TaMoC2 (space group P-6m2) | GGA-PBEsol | volume: 10.7 Å³ per atom
Ag7Rh (space group Fm-3m) | MACE-MPA-0 (machine-learned potential) | volume: 17.4 Å³ per atom
Sn2NiPd (space group P4mm), +3% equibiaxial strain in (001) | GGA-PBEsol | volume: 18.3 Å³ per atom
Bi2SnBa2 (space group Ibam) | GGA-PBEsol | volume: 40.5 Å³ per atom
Kr (space group Fm-3m), at 6 GPa | LDA | volume: 27.7 Å³ per atom
NbTa5 (space group P-3m1) | GGA-PBEsol | volume: 17.6 Å³ per atom
CrPbF6 (space group R-3m) | r²SCAN | volume: 12.7 Å³ per atom
ZnAgCsSe2 (space group Cmme) | r²SCAN+D4 | volume: 28.8 Å³ per atom
Co5Cu (space group P2/m), +1.5% biaxial strain in the (010) plane | GGA-PBEsol | volume: 10.7 Å³ per atom
Ruddlesden-Popper SnBa2O4 (space group I4/mmm), at 3 GPa | HSE | volume: 15.9 Å³ per atom [experiment: SnBa2O4 (I4/mmm) at ambient pressure: volume = 16.17 Å³/atom (diffraction)]
MnNF (space group Pmn2_1) | r²SCAN | volume: 10.0 Å³ per atom
Mo3Ir (space group Pm-3n) | r²SCAN | volume: 15.4 Å³ per atom
MgTiCdGa (space group Pmmm), -0.5% biaxial strain in the (010) plane | vdW-DF2 | volume: 19.2 Å³ per atom
Pd5Co2SiGe3 (space group P3m1) | GGA-PBEsol | volume: 14.3 Å³ per atom
Hf3SrBa2O9 (space group P4/mmm), at 6 GPa | r²SCAN | volume: 13.8 Å³ per atom
TaSnSe4 (space group C2/m) | r²SCAN+rVV10 | volume: 25.2 Å³ per atom